We ran revPBE on SrFCl (P63/mmc) and found that its lowest Γ-point phonon frequency excluding acoustic modes (imaginary reported as negative) is 62.50 1/cm.

When Mo is calculated with PBE, the density of states N(E) averaged over approximately EF ± 0.2 eV is 0.634 states/eV per atom, the average band velocity magnitude at EF is 7.734 10⁵ m/s, the VRH shear modulus G is 117.2 GPa, the Hill Young's modulus EH is 305.7 GPa, the stiffness matrix element C11 is 459.7 GPa and the stiffness matrix element C44 is 99.56 GPa. In the lab, Mo (Im-3m) shows a shear modulus of 126 GPa (polycrystal, 293 K), a Young's modulus of 324 GPa (bcc), a C11 of 463.7 GPa (bcc, 298 K) and a C44 of 109.2 GPa (single crystal, 273 K).

When B1 LaS (at a pressure of 1.5 GPa) is calculated with PET-OMat-S (machine-learned potential), the atomic volume is 24.9 A^3/atom. Experimentally, LaS (Fm-3m) at ambient pressure has a volume of 25.08 Å³/atom (diffraction).

We ran PET-OMAD-S (machine-learned potential) on Sc2TaBiN4 (P-6m2, hexagonal) (under uniaxial strain of +3% in the [1-100] direction) and found that its strain-induced change in total energy is 10.92 meV/atom and its uniaxial stress σ (positive in tension) is 9.443 GPa.

When ReSSe (P6_3mc, hexagonal) (at a pressure of 2 GPa) is calculated with LDA (remark: doubtful: the k-mesh, or the interpolation on it, may be too coarse), the density of states N(E) averaged over approximately EF ± 0.2 eV is 0.695 states/eV per atom.

When Pb3Si3N8 (R-3m, rhombohedral) is calculated with PBE, the atomic volume is 11.9 A^3/atom.

When CuPb4P3 (P-6m2) (at 1 GPa) is calculated with LDA, the density of states N(E) averaged over approximately EF ± 0.2 eV is 0.604 states/eV per atom.

We ran HSE06 on ZrSSe (P3m1) and found that its calculated electronic band gap is 1.33 eV. In the lab, ZrSSe (alloy, P-3m1) shows a band gap of 1.32 eV (optical absorption).

When TiF2Cl2 (Cmmm, orthorhombic) (-0.5% (010) biaxial strain) is calculated with PBE0, the calculated Eg (direct) is 3.363 eV.

When SnBr4 (P2_1/c, monoclinic) (at a pressure of 4 GPa) is calculated with r2SCAN+D3(BJ), the longest Br–neighbour distance in the first coordination sphere is 2.443 Å and the (V − V0)/V0 is -20.75 %.

When HfWO4 (P4/mmm, tetragonal) is calculated with r2SCAN, the D_calc is 11.49 g/cm³, the mean nearest-neighbour distance is 2.140 Å, the unit-cell parameter a is 3.552 Å, the cell length c is 4.885 Å and the W-site bond length averaged over the 4 nearest neighbours is 2.133 Å.

When WP (P6_3/mmc, hexagonal) is calculated with r2SCAN, the density of states N(E) averaged over approximately EF ± 0.2 eV is 0.357 states/eV per atom, the average band velocity magnitude at EF is 7.132 10⁵ m/s and the ΔE relative to the WC-type structure is 78.45 meV/atom.

When HfNb3N4 (Pm-3m, cubic) is calculated with r2SCAN+SOC, the density of states N(E) averaged over approximately EF ± 0.2 eV is 0.443 states/eV per atom.

When LaFeAl2O6 (I-42m, tetragonal) is calculated with WC (remark: not the ground state), the orientationally averaged effective hole mass (harmonic average) is 0.911 m_e and the largest local spin magnetic moment μ_spin is 4.017 Bohr magnetons.

When antifluorite Na2S (Fm-3m, cubic) (-0.8% (001) biaxial strain) is calculated with LDA (remark: without LO-TO splitting), the top zone-centre optical mode is 226 1/cm.

We ran r2SCAN+D3(BJ) on gamma-GaSe (R3m) and found that its total energy with respect to the P-6m2 structure is -0.19 meV/atom.

We ran PBE+D3(BJ) on cinnabar-type HgO and found that its ΔEf is -0.33 eV atom⁻¹. In the lab, it shows a formation enthalpy of -90.5 kJ/mol (yellow, hexagonal).

When WVS4 (P-6m2, hexagonal) is calculated with r2SCAN+rVV10, the atomic volume is 17.8 A^3/atom.

We ran MACE-MPA-0 (machine-learned potential) on CaCNP (R3m, rhombohedral) and found that its stiffness matrix element C44 is 2.07 GPa.

We ran GW (G₀W₀@PBE) on PbGeTi2O6 (I4mm) and found that its calculated electronic band gap is 2.80 eV.

We ran MACE-MPA-0 (machine-learned potential) on SrHfMn2Ga10 (Pmmm, orthorhombic) (+1.2% (001) biaxial strain) and found that its atomic volume is 18.6 A^3/atom.

When In2GaAs2Sb (P-3m1, trigonal) (under biaxial strain of -2.4% in the (0001) plane, other dimensions fixed) is calculated with r2SCAN, the lowest Γ-point phonon frequency excluding acoustic modes (imaginary reported as negative) is 66.05 1/cm.

When CoWP (Pnma) (+3% uniaxial strain along [010]) is calculated with PBEsol, the atomic volume is 12.0 A^3/atom.

When SnCSi2O8 (P3m1, trigonal) is calculated with PBE0@PBE, the calculated Eg (direct) is 5.473 eV.